Simulation summary

Calculations on KTA (KTiO5As) with RPBE yield an ε_∞ of 3.60.
With r²SCAN, we obtain for Rb4Ge(P2Se6)2 (Pca21) an a-axis lattice constant of 14.501 Å, a unit-cell edge length b of 7.458 Å and a cell length c of 24.570 Å. As measured, Rb4Ge(P2Se6)2 (Pca21) has a = 14.188, b = 7.357, c = 24.291 Å (293 K, diffraction, on the paper's own axes).
With optB86b-vdW, we obtain for VAgK2S4 (#70) a calculated min. direct gap of 1.38 eV.
Calculations on B2 LaMg (Pm-3m) with vdW-DF-cx yield an a-axis lattice constant of 3.922 Å. In the lab, LaMg (Pm-3m) shows a = 3.96 Å (CsCl type, 298 K).
With HSE06, we obtain for rhodochrosite (MnCO3) (remark: in its own antiferromagnetic order) a net magnetization of 0.0 μB/atom.
Calculations on FeNaO2 (#33) with r2SCAN+D4 yield an a-axis lattice constant of 5.687 Å, a unit-cell edge length b of 7.167 Å and a cell length c of 5.445 Å. Experiment gives it a = 5.672, b = 7.136, c = 5.377 Å (diffraction, on the paper's own axes).
With BLYP, we obtain for Heusler Ru2TiSn (Fm-3m) an a-axis lattice constant of 6.385 Å.
With revPBE+D3, we obtain for La3Te4 (I-43d) a calculated VBM–CBM gap of 0.0 eV.
Calculations on lawrencite (FeCl2) (R-3m) with rev-vdW-DF2 yield a volume per atom of 20 Å^3/atom. When it is measured, the volume is 21.91 Å³/atom (diffraction).
Calculations on GaCr2C (#194) with vdW-DF3-opt2 (remark: in its own antiferromagnetic order) yield a net magnetization of 0.0 μB/atom.
With SCAN, we obtain for CuInTe2 (I-42d) a volume per atom of 30 Å^3/atom. Experimentally, it has a volume of 29.33 Å³/atom (diffraction).
With r2SCAN+rVV10, we obtain for MnCu6La4S10 (#2) a volume per atom of 19 Å^3/atom. In experiments on MnCu6La4S10 (P-1), the volume is 19.36 Å³/atom (diffraction).
Calculations on Ca5B3O9F (#8) with r2SCANh yield a calculated min. direct gap of 5.78 eV.
Calculations on L12 FePd3 (Pm-3m) with PBE yield a net magnetization of 1.1 μB/atom. In experiments on it, the saturation moment per atom is 1.06 μB (Cu3Au type, 300 K).
Calculations on ErPO4 (#141) with optB88-vdW yield a volume per atom of 12 Å^3/atom. Experiment gives ErPO4 (I41/amd) a volume of 11.73 Å³/atom (diffraction).
With PBEsol, we obtain for spinel Cr2ZnS4 (#227) (remark: the highest of several) a long-wavelength LO phonon frequency ω_LO of 387 1/cm.